Simulation summary

| Formula | Space group | System | experiment | Method | Remark | Result |
|---|---|---|---|---|---|---|
| Ta$_{7}$Ir$_{6}$ | #166 | (10$\bar{1}$1) surface plane, d$_{slab}$ = 13.4 Å | - | DFT (r2SCAN) | - | work function 4.54 eV |
| Mg$_{2}$SnSiP$_{4}$ | #82 | germanium-on-tin substitution, site fraction 1/8 | - | DFT (r2SCAN) | - | lattice constant a 5.793 Å; lattice constant c 10.83 Å; mean distance from the doped site to its 4 nearest neighbours 2.356 Å; change in volume per atom -0.796 % |
| Zr$_{5}$NiSb$_{3}$ | #193 | gold-on-nickel substitution, site fraction 1/4 | - | HISS | doubtful: the cells may be in different spin or electronic states, so their differences needn't come from the stated change | density of states within about 0.4 eV of the Fermi level 0.452 states/eV per atom |
| Ni$_{5}$Cu$_{3}$In$_{4}$ | #10 | germanium-on-indium substitution (next to 3 Cu and 7 Ni), site fraction 1/8 | - | PET-MAD-S 1.6 (machine-learned potential) | - | substitution energy -0.50 eV |
| YZr$_{3}$ | #194 | (10$\bar{1}$1) surface plane, d$_{slab}$ = 7.7 Å | - | DFT (r2SCAN) | - | work function 3.32 eV |
| MgCN2 | R-3m | Ni substituting for Mg, 1 in 16 | - | PBEsol+SOC | - | net spin moment of the cell 1.997 μB; largest spin moment on one atom 1.421 μB; largest orbital moment on one atom, in size 0.141 μB |
| rutile TiO$_{2}$ | - | - | volume 10.38 Å³/atom (diffraction) | DFT (r2SCAN) | - | volume 10.5 Å³ per atom |
| Rb$_{2}$CdF$_{2}$Cl$_{2}$ | #139 | (100) surface plane, d$_{slab}$ = 6.9 Å | - | HISS | - | calculated band gap 5.62 eV |
| Ni$_{3}$CuAl$_{2}$ | #123 | (110) surface plane, d$_{slab}$ = 4.1 Å | - | PET-OMat-S (machine-learned potential) | - | surface energy 1.62 J/m² |
| TaW3S7Te | P1 | Cl substituting for S (site 3 of 7), 1 in 14 | - | HSE06+D3(BJ) | - | substitution energy -0.12 eV |
| Mg$_{2}$Pt$_{9}$Ag | #123 | zinc-on-magnesium substitution, site fraction 1/4 | - | rev-vdW-DF2 | doubtful: it includes the strain energy of another functional's geometry | substitution energy 1.13 eV |
| Na$_{2}$Nb$_{2}$Se$_{3}$S | #156 | (11$\bar{2}$0) surface plane, d$_{slab}$ = 7.0 Å | - | WC | doubtful: it includes the strain energy of another functional's geometry | surface energy 1.18 J/m² |